Simulation summary

compound & symmetry & system & observed & functional & remark & result \\
\hline
PbSnO$_3$ & R$\bar{3}$, #148 & - & - & r²SCAN & doubtful: two programs disagree under PBEsol & lattice constant c 20.45 Å \\
YAuO$_2$ & R$\bar{3}$m, #166 & - & - & GGA-PBEsol & doubtful & lattice constant c 17.93 Å; mean distance to the nearest neighbour 2.070 Å; mean distance from O to its nearest neighbour 2.005 Å \\
L10 AuCu & P4/mmm & -1% uniaxial strain along [100] & unstrained AuCu (tetra-auricupride, P4/mmm): density = 15.03 g/cm³; unstrained AuCu (P4/mmm): a = 2.8, c = 3.67 Å (X-ray diffraction) & r²SCAN & - & lattice constant c 3.696 Å; density 14.92 g/cm³; mean distance to the nearest neighbour 2.709 Å; shortest distance from Au to its first shell of neighbours 2.709 Å; longest distance from Au to its first shell of neighbours 2.823 Å; mean transverse strain 0.394 % \\
NaZnSeH & R$\bar{3}$m, #166 & under biaxial strain of +1.5% in the (11$\bar{2}$0) plane & - & r²SCAN & - & lattice constant c 32.79 Å; density 3.747 g/cm³; mean distance to the nearest neighbour 2.112 Å; shortest distance from Se to its first shell of neighbours 2.485 Å; longest distance from Se to its first shell of neighbours 2.500 Å; strain normal to the (11-20) plane -0.819 % \\
Ru$_3$RhSn$_8$ & P422, #89 & under biaxial strain of +1% in the (100) plane & - & GGA-PBEsol & - & lattice constant c 5.750 Å; density 9.616 g/cm³; mean distance to the nearest neighbour 2.778 Å; shortest distance from Sn to its first shell of neighbours 2.769 Å; longest distance from Sn to its first shell of neighbours 3.583 Å; strain normal to the (100) plane -0.710 % \\
RuCuBi2O6 & R3 & at 2 GPa & - & GGA-PBEsol & not the ground state; doubtful & lattice constant c 13.34 Å \\
In2NAs & P3m1 & -1.5% biaxial strain in the (10-10) plane & - & r²SCAN & - & lattice constant c 6.464 Å; density 6.246 g/cm³; mean distance to the nearest neighbour 2.282 Å; shortest distance from In to its first shell of neighbours 2.156 Å; longest distance from In to its first shell of neighbours 2.333 Å; strain normal to the (10-10) plane 1.580 % \\
Al$_2$TaC$_3$ & P$\bar{3}$m1, #164 & under biaxial strain of +2% in the (10$\bar{1}$0) plane & - & GGA-PBEsol & - & lattice constant c 7.646 Å; density 7.176 g/cm³; mean distance to the nearest neighbour 2.156 Å; shortest distance from Al to its first shell of neighbours 2.143 Å; longest distance from Al to its first shell of neighbours 2.235 Å; strain normal to the (10-10) plane -1.269 % \\
Ag2CoSnS4 & I-42m & +0.8% biaxial strain in the (100) plane & - & HSE & - & lattice constant c 12.25 Å; density 4.683 g/cm³; mean distance to the nearest neighbour 2.413 Å; shortest distance from S to its first shell of neighbours 2.350 Å; longest distance from S to its first shell of neighbours 2.570 Å; strain normal to the (100) plane -1.161 % \\
MoSi2-type Ti2Pd & I4/mmm & -2.25% uniaxial strain along [100] & unstrained Ti2Pd (C11b, I4/mmm): a = 3.09, c = 10.084 Å & r²SCAN & - & lattice constant c 10.09 Å; density 7.067 g/cm³; mean distance to the nearest neighbour 2.729 Å; shortest distance from Pd to its first shell of neighbours 2.729 Å; longest distance from Pd to its first shell of neighbours 2.729 Å; mean transverse strain 0.855 % \\
ordered ScTe$_{0.5}$S$_{0.5}$ & R3m, #160 & under biaxial strain of -2% in the (11$\bar{2}$0) plane & - & r²SCAN & - & lattice constant c 19.76 Å; density 5.036 g/cm³; mean distance to the nearest neighbour 2.631 Å; shortest distance from S to its first shell of neighbours 2.523 Å; longest distance from S to its first shell of neighbours 2.619 Å; strain normal to the (11-20) plane 1.466 % \\
10H-SiC & P3m1 & -0.5% biaxial strain in the (10-10) plane & unstrained SiC (phase not stated): density = 3.16 g/cm³; unstrained SiC (α-SiC X, hexagonal, P3m1): a = 3.079, c = 25.184 Å & r²SCAN & - & lattice constant c 25.06 Å; density 3.249 g/cm³; mean distance to the nearest neighbour 1.879 Å; shortest distance from Si to its first shell of neighbours 1.878 Å; longest distance from Si to its first shell of neighbours 1.886 Å; strain normal to the (10-10) plane 0.154 % \\
PdIn$_2$ & I4/mcm, #140 & under biaxial strain of -0.8% in the (100) plane & - & r²SCAN & - & lattice constant c 5.657 Å; density 9.139 g/cm³; mean distance to the nearest neighbour 2.825 Å; shortest distance from In to its first shell of neighbours 2.825 Å; longest distance from In to its first shell of neighbours 3.591 Å; strain normal to the (100) plane 0.889 % \\
GaBP$_2$ & R3m, #160 & under biaxial strain of +0.5% in the (10$\bar{1}$0) plane & - & r²SCAN & - & lattice constant c 17.70 Å; density 3.711 g/cm³; mean distance to the nearest neighbour 2.078 Å; shortest distance from Ga to its first shell of neighbours 2.255 Å; longest distance from Ga to its first shell of neighbours 2.348 Å; strain normal to the (10-10) plane -0.243 % \\
RbCl3 & R-3m & - & - & HSE & doubtful: two programs disagree under PBEsol & lattice constant c 21.28 Å \\
CaZrBi$_2$ & R$\bar{3}$m, #166 & +2.4% axial strain in the [1$\bar{1}$00] direction & - & r²SCAN & - & lattice constant c 22.20 Å; density 7.525 g/cm³; mean distance to the nearest neighbour 3.069 Å; shortest distance from Bi to its first shell of neighbours 3.022 Å; longest distance from Bi to its first shell of neighbours 3.224 Å; mean transverse strain -0.726 % \\